First-principles data

PET-OMat-S (machine-learned potential) predicts that Al4ZnPdY2 in Amm2 (remark: without LO-TO splitting) has an ω_max(Γ) of 346 cm⁻¹.
PBEsol predicts that BiKO2 in C2/c (+1% isotropic strain within the (010) plane) (remark: without LO-TO splitting) has an ω_max(Γ) of 510 cm⁻¹.
PBEsol predicts that CdAg2SiTe4 in I-42m (constrained to the Ag2CdGeTe4 lattice) (remark: without LO-TO splitting) has an ω_max(Γ) of 333 cm⁻¹.
PBEsol gives ordered Cs0.5Rb0.5PbBr3 in Pmn21 (remark: without LO-TO splitting) an ω_max(Γ) of 148 cm⁻¹.
PBEsol gives Mg2Y2HgAu3 in I4mm (remark: without LO-TO splitting) an ω_max(Γ) of 229 cm⁻¹.
HSE06 predicts that Ti4AgAl3 in I4/mmm (remark: without LO-TO splitting) has an ω_max(Γ) of 346 cm⁻¹.
r2SCAN predicts that SnTi2 in P63/mmc (+3% isotropic strain within the (0001) plane) (remark: without LO-TO splitting) has an ω_max(Γ) of 293 cm⁻¹.
LDA predicts that AlZnRh2 in Fm-3m (+2% strain along the [001] axis, no transverse cell relaxation) (remark: without LO-TO splitting) has an ω_max(Γ) of 314 cm⁻¹.
PBEsol gives InN in F-43m (-1.6% biaxial strain in the (001) plane) (remark: without LO-TO splitting) an ω_max(Γ) of 471 cm⁻¹. Experiment gives InN (F-43m) a highest zone-centre phonon of 457 cm⁻¹ (film, Raman scattering).
PET-OMat-S (machine-learned potential) gives ordered Cs2MgSn0.5Si0.5 in Amm2 (remark: without LO-TO splitting) an ω_max(Γ) of 332 cm⁻¹.
PET-MAD-S 1.6 (machine-learned potential) predicts that YCaC4 in Cmmm (remark: without LO-TO splitting) has an ω_max(Γ) of 1831 cm⁻¹.
HSE06 predicts that Cu8Ir in I4/mmm (remark: without LO-TO splitting) has an ω_max(Γ) of 224 cm⁻¹.
BEEF-vdW predicts that ordered Cd0.5Zn0.5Se0.25Te0.75 in P-4m2 (remark: without LO-TO splitting) has an ω_max(Γ) of 186 cm⁻¹.
HSE12s+SOC gives Ag2BaSi2 in I4/mmm (remark: without LO-TO splitting) an ω_max(Γ) of 386 cm⁻¹.
r2SCAN gives W3N in P6322 (remark: without LO-TO splitting) an ω_max(Γ) of 622 cm⁻¹.
HSE06 gives AlCuTe2 in I-42d ((100)-plane biaxial strain: +3%, cell clamped out of plane) (remark: without LO-TO splitting) an ω_max(Γ) of 306 cm⁻¹.
PBEsol gives ordered GdMnSi2.5Ge0.5 in Amm2 (remark: without LO-TO splitting) an ω_max(Γ) of 458 cm⁻¹.
SOGGA predicts that Zn2Co3V in P4/mmm (remark: without LO-TO splitting) has an ω_max(Γ) of 305 cm⁻¹.
LDA+SOC predicts that tetragonal CdAg2I4 in I-42m (remark: without LO-TO splitting) has an ω_max(Γ) of 150 cm⁻¹.
rev-vdW-DF2 predicts that Pb3HgSTe3 in R3m (remark: without LO-TO splitting) has an ω_max(Γ) of 180 cm⁻¹.
MACE-MPA-0 (machine-learned potential) gives MnFe in Pm-3m (remark: without LO-TO splitting) an ω_max(Γ) of 182 cm⁻¹.
SevenNet-l3i5 (machine-learned potential) gives Al2In3Ti3 in P-62m (remark: without LO-TO splitting) an ω_max(Γ) of 293 cm⁻¹.
r2SCAN gives ordered Mg0.5Zn0.5S0.75Te0.25 in R3m (-0.75% isotropic strain within the (0001) plane) (remark: without LO-TO splitting) an ω_max(Γ) of 399 cm⁻¹.
HSE06 gives CuAgTi2 in P4mm (constrained to the Hf2AgCu lattice) (remark: without LO-TO splitting) an ω_max(Γ) of 253 cm⁻¹.
r2SCAN gives Na2MgHgF6 in R3 (remark: without LO-TO splitting) an ω_max(Γ) of 460 cm⁻¹.
HSE06 predicts that KRbMg3GeP4 in P2 (-2.4% uniaxial strain along [001]) (remark: without LO-TO splitting) has an ω_max(Γ) of 381 cm⁻¹.
LDA predicts that ordered In0.25Ga0.75As0.75Sb0.25 in P3m1 (remark: without LO-TO splitting) has an ω_max(Γ) of 263 cm⁻¹.
WC gives ordered Rb2S0.5Se0.5 in P4/mmm (-0.5% isotropic strain within the (001) plane) (remark: without LO-TO splitting) an ω_max(Γ) of 159 cm⁻¹.
PET-OMat-S (machine-learned potential) gives In4AuAg in P4/mmm (remark: without LO-TO splitting) an ω_max(Γ) of 133 cm⁻¹.
PBEsol predicts that HfYN2 in R-3m (remark: without LO-TO splitting) has an ω_max(Γ) of 562 cm⁻¹.
r2SCAN gives PdBaO3 in P63mc (uniaxial strain ε = -1.2% along [11-20]) (remark: without LO-TO splitting) an ω_max(Γ) of 606 cm⁻¹.
PBEsol predicts that B3GaAlSb5 in R3m (remark: without LO-TO splitting) has an ω_max(Γ) of 568 cm⁻¹.